Computed values

monoclinic YAl$_3$N$_4$ (space group No. 8)
functional: r2SCAN
remark: without LO-TO splitting
top zone-centre optical mode: 749 cm^-1

tetragonal Ca$_2$NiF$_6$ (space group No. 136)
functional: r2SCAN+U
remark: without LO-TO splitting
top zone-centre optical mode: 491 cm^-1

triclinic Y$_4$Ti$_3$O$_{12}$ (space group No. 2)
functional: r2SCAN
remark: without LO-TO splitting
top zone-centre optical mode: 822 cm^-1

MgCu4Sn-type PrMgNi$_4$
functional: r2SCAN
remark: without LO-TO splitting
top zone-centre optical mode: 266 cm^-1

trigonal RbKZn$_2$Sb$_2$ (space group No. 164)
functional: r2SCAN+rVV10
remark: without LO-TO splitting
top zone-centre optical mode: 209 cm^-1

tetragonal SrCu$_2$Ge$_2$ (space group No. 139)
functional: r2SCAN
remark: without LO-TO splitting
top zone-centre optical mode: 205 cm^-1

β-vanadium(V) oxide
functional: r2SCAN+rVV10
remark: without LO-TO splitting
top zone-centre optical mode: 1100 cm^-1
measured: highest zone-centre phonon 1017 cm⁻¹ (powder, Raman spectroscopy)

monoclinic Cr$_2$MoF$_8$ (space group No. 12)
functional: r2SCAN+U
remark: has imaginary modes; without LO-TO splitting
top zone-centre optical mode: 631 cm^-1

half-Heusler TiPdSn
functional: r2SCAN
remark: without LO-TO splitting
top zone-centre optical mode: 218 cm^-1

orthorhombic Y$_3$NS$_3$ (space group No. 62)
functional: r2SCAN
remark: without LO-TO splitting
top zone-centre optical mode: 617 cm^-1

beta-magnesium silicide
functional: r2SCAN
remark: without LO-TO splitting
top zone-centre optical mode: 284 cm^-1
measured: highest zone-centre phonon 266.9 cm⁻¹ (300 K, infrared-active TO mode)

MnO(SeO4) (space group C2/c)
functional: r2SCAN+U
remark: without LO-TO splitting
top zone-centre optical mode: 905 cm^-1

orthorhombic BaPr$_2$NiO$_5$ (space group No. 71)
functional: r2SCAN+U
remark: without LO-TO splitting
top zone-centre optical mode: 678 cm^-1

titanite-type CaGe$_2$O$_5$ (space group No. 15)
functional: r2SCAN
remark: without LO-TO splitting
top zone-centre optical mode: 876 cm^-1

orthorhombic Y$_2$Ru$_2$Al (space group No. 71)
functional: r2SCAN
remark: without LO-TO splitting
top zone-centre optical mode: 321 cm^-1

trigonal ULi2Br6 (space group #163)
functional: r2SCAN+rVV10
remark: without LO-TO splitting
top zone-centre optical mode: 278 cm^-1

tetragonal Pr$_2$Mn$_2$O$_3$Se$_2$ (space group No. 139)
functional: r2SCAN
remark: without LO-TO splitting
top zone-centre optical mode: 470 cm^-1

orthorhombic K$_2$SiAs$_2$ (space group No. 72)
functional: r2SCAN+rVV10
remark: without LO-TO splitting
top zone-centre optical mode: 420 cm^-1

monoclinic Lu$_3$BiO$_3$ (space group No. 12)
functional: r2SCAN
remark: without LO-TO splitting
top zone-centre optical mode: 552 cm^-1

orthorhombic BiCu$_3$O$_2$(SeO$_3$)$_2$I (space group No. 59)
functional: r2SCAN+rVV10
remark: without LO-TO splitting
top zone-centre optical mode: 826 cm^-1

trigonal PtS$_2$O$_6$F$_2$ (space group No. 147)
functional: r2SCAN+rVV10
remark: without LO-TO splitting
top zone-centre optical mode: 1197 cm^-1

Pd2Sn (space group Pnma)
functional: r2SCAN
remark: without LO-TO splitting
top zone-centre optical mode: 199 cm^-1

monoclinic CaFe$_2$Si$_4$O$_{12}$ (space group No. 5)
functional: r2SCAN+U
remark: without LO-TO splitting
top zone-centre optical mode: 1054 cm^-1

In2(CN2)3 (space group R-3c)
functional: r2SCAN
remark: without LO-TO splitting
top zone-centre optical mode: 2257 cm^-1